compound  space group  system  method  result  expt.
Ba2 Co1 Li1 N1  P4/mmm  -  BEEF-vdW  density of states within about 0.2 eV of the Fermi level 0.604 states/eV per atom; shear modulus (Hill average) 24.05 GPa; Young's modulus (Hill average) 60.98 GPa; elastic constant C11 79.51 GPa; elastic constant C12 11.95 GPa; elastic constant C13 14.04 GPa  -
Ga2Al2PSb3  P1  P1 order with 50% unlike pairs  DFT (r2SCAN)  energy relative to the C2 order 0.016 meV/atom  -
Au1 Ga1 Zr1  P6_3/mmc  -  DFT-PBEsol  elastic constant C33 156.6 GPa; elastic constant C44 55.11 GPa; Poisson's ratio (Hill average) 0.305; longitudinal speed of sound in a polycrystal 4.476 km/s; transverse speed of sound in a polycrystal 2.369 km/s; elastic Debye temperature 302.5 K  -
Ag1 Al1 Ga2 La1  I-4m2  -  hybrid DFT (HSE06)  density of states within about 0.2 eV of the Fermi level 0.200 states/eV per atom  -
wurtzite ZnS  P63mc  -  DFT (LDA)  bulk modulus 94 GPa  bulk modulus = 76 GPa (single crystal)
Ga2 Se3  P6_1  (10-10) biaxial strain, ε = +1%  DFT-PBEsol  volume 25 Å³/atom  unstrained Ga2 Se3 (Cc): volume = 24.56 Å³/atom (diffraction)
Ba4SbTe2Cl  I4/mmm  -  hybrid DFT (HSE06)  volume 42 Å³/atom  -
Ru4 Ti3  I4/mmm  -  AM05  density of states within about 0.2 eV of the Fermi level 1.019 states/eV per atom  -